Computed values

compound & symmetry & case & theory & remark & calculated band gap [eV] & experimental value \\
\hline
hexagonal lanthana & - & biaxial ε$_{∥}$ = +1%, (0001) plane & PW91 & - & 3.76 & unstrained La2O3 (P-3m1): band gap = 6.0 eV (approximate) \\
Mg3CdZn2O6 & Cm & +2.4% biaxial strain in the (001) plane, other dimensions held & HSE06@PBE & - & 3.04 & - \\
SrC2N2S2 & C2/c & - & PBE+D3(BJ) & - & 3.77 & - \\
TiF3 & - & sheet & HSEsol & - & 2.77 & - \\
Mn2PCl & P3m1 & spins alternating (0001) planes & PW91 & - & 0.00 & - \\
W4Mo & Fmmm & -0.5% biaxial strain in the (100) plane & DFT (PBE) & - & 0.00 & - \\
Ni$_{2}$GaBi & #26 & uniaxial [001] strain of -2.4% & DFT-LDA & - & 0.00 & - \\
In$_{8}$P$_{5}$As$_{3}$ & #6 & - & HSE06 hybrid DFT & - & 0.83 & - \\
cinnabar-type CdTe & P3121 & -0.75% biaxial strain in the (0001) plane & r2SCAN0 & doubtful: the step to a band edge, which was taken from another method's bands, may not hold here & 1.78 & unstrained CdTe (cubic, F-43m): band gap = 1.45 eV \\
K$_{2}$NiAs$_{2}$ & #63 & - & HSEsol & - & 1.37 & - \\
thallium hexafluoroarsenate & #148 & - & HSE06 hybrid DFT & - & 5.89 & - \\
HfTaN2 & P-6m2 & at 8 GPa & PW91 & - & 0.00 & - \\
titanium dioxide & #181 & - & r2SCANh & - & 4.74 & TiO2 (phase not stated): band gap = 3.0 eV (298 K) \\
rock-salt cesium bromide & #225 & at 1 gigapascals & PBE0 & - & 6.51 & CsBr (Pm-3m) at ambient pressure: band gap = 7.3 eV \\
Ti2ScAlO6 & P4/mmm & - & DFT (PBEsol) & - & 0.00 & - \\
ScAlN$_{2}$ & #156 & uniaxial [11-20] strain of +1.2% & HSE06 hybrid DFT & - & 4.38 & - \\
TaNb5Mo6Al4 & C2 & +2.4% biaxial strain in the (001) plane & DFT (PBE) & - & 0.00 & - \\
TaAl & #65 & same cell size and shape as WAl & r2SCAN meta-GGA & - & 0.00 & unstrained TaAl (phase not stated): band gap = 0 eV (metallic, no gap) \\
Sr$_{2}$Ti$_{2}$Bi$_{2}$OF$_{2}$ & #139 & - & BLYP & - & 0.00 & - \\
1T-titanium diselenide & - & biaxial ε$_{∥}$ = +0.75%, (0001) plane & PBE+D3(BJ) & - & 0.00 & unstrained TiSe2 (1T, normal (undistorted) phase, P-3m1): band gap = 0.08 eV (single crystal, ARPES) \\
GeSi$_{7}$ & #6 & uniaxial [001] strain of -1.2% & r2SCAN meta-GGA & - & 0.42 & - \\
BaCaF$_{4}$ & #123 & - & GW (G₀W₀@PBE) & - & 9.25 & - \\
MgZn$_{5}$O$_{6}$ & #156 & biaxial ε$_{∥}$ = +2%, (0001) plane & HSE06@PBE & - & 2.67 & - \\
PbSiC$_{2}$ & #122 & - & HSE06@PBE & - & 2.20 & - \\
cubic CsPbBr3 & Pm-3m & - & HSE06@PBE & - & 1.95 & - \\
Mg2Cd3Hg3Se8 & P222 & - & GLLB-SC & - & 1.24 & - \\
thorium titanate & #12 & uniaxial [001] strain of +2% & DFT (PBEsol) & - & 2.99 & - \\
6R-lead(II) iodide & - & - & HSE06 hybrid DFT & - & 2.80 & PbI2 (P-3m1): band gap = 2.5 eV \\
SrBaHf2O6 & P4/mmm & - & DFT (PBE) & - & 3.75 & - \\
Ba$_{2}$ZrTiO$_{6}$ & #123 & uniaxial [110] strain of +2.4% & HSE06 hybrid DFT & - & 3.11 & unstrained Ba2ZrTiO6 (alloy, Pm-3m): band gap = 3.3 eV (diffuse reflectance) \\
HfTa$_{2}$C$_{3}$ & #71 & +2.25% biaxial strain parallel to (001), zero out-of-plane strain & DFT (PBEsol) & - & 0.00 & - \\
scheelite-type lutetium orthovanadate & #88 & - & HSE06 hybrid DFT & - & 4.13 & LuVO4 (I41/amd): band gap = 3.8 eV (single crystal) \\